Computed values

compound; symmetry; system; functional; remark; calculated widest gap near the Fermi level [eV]; calculated gap between filled and empty levels [eV]; measured
Al6P2AsSb3; P3m1; Sn substituting for Sb (site 1 of 3), 1 in 12; DFT (r2SCAN); doubtful: the moment doesn't fit the electron count, so bands are partly filled on this k-mesh; 0.238; 0.000; -
clausthalite (PbSe); -; Lu incorporated on the Pb sublattice, Lu doping level: 25%; hybrid DFT (HSE06); -; 0.878; 0.000; undoped PbSe (Fm-3m): band gap 0.26 eV (295 K, optical absorption edge)
In3GaPAs3; P1; -; r2SCAN+rVV10; -; 0.346; 0.346; -
W2S2SeTe; P3m1; -; MN12-SX; -; 0.205; 0.205; -
Bi2Sb2Se3Te3; -; two-dimensional crystal; DFT (r2SCAN); -; 0.662; 0.662; -
alpha-cristobalite GeO2; P41212; Na substituting for Ge, 1 in 8; MGGAC; -; 2.146; 2.146; undoped GeO2 (amorphous): optical gap 5.6 eV (absorption edge, fused glass)
ZnHgCdSe3; P1; neutral antisite Cd on the Hg sublattice (site 1 of 2), periodic cell with 24 atoms; TASK; -; 1.472; 1.472; -
Zn4SSeTe2; Pmm2; neutral S vacancy, 32-atom cell; HISS; -; 2.547; 2.547; -
GaSr3Sb3; P2_1/c; -; hybrid DFT (HSE06); -; 0.829; 0.829; -
cinnabar-type HgO; -; Ge incorporated on the O sublattice, 1/12 substitution; DD-RSH-CAM; -; 1.624; 1.624; undoped HgO (Pnma): band gap 1.9 eV (powder)
TiSnAg2S4; Pmn2_1; Bi incorporated on the Sn sublattice, 1/4 substitution; hybrid DFT (HSE06); -; 1.077; 0.000; -
Ge13Si; R3; Al incorporated on the Ge sublattice (site 5 of 5), 1/52 substitution; hybrid DFT (HSE06); -; 0.742; 0.000; -
spinel Ga2ZnO4; -; Se incorporated on the Zn sublattice, Se doping level: 12.5%; hybrid DFT (HSE06); -; 2.381; 2.381; -
Ag2BeSiS4; I-4; Ge incorporated on the Si sublattice, 1/5 substitution; DFT (PBEsol); -; 1.879; 1.879; -
TiZrSi2O8; Cm; -; hybrid DFT (HSE06); -; 4.782; 4.782; -
Al2GaInP4; Amm2; Ti incorporated on the In sublattice, 1/4 substitution; DFT (r2SCAN); -; 1.054; 0.211; -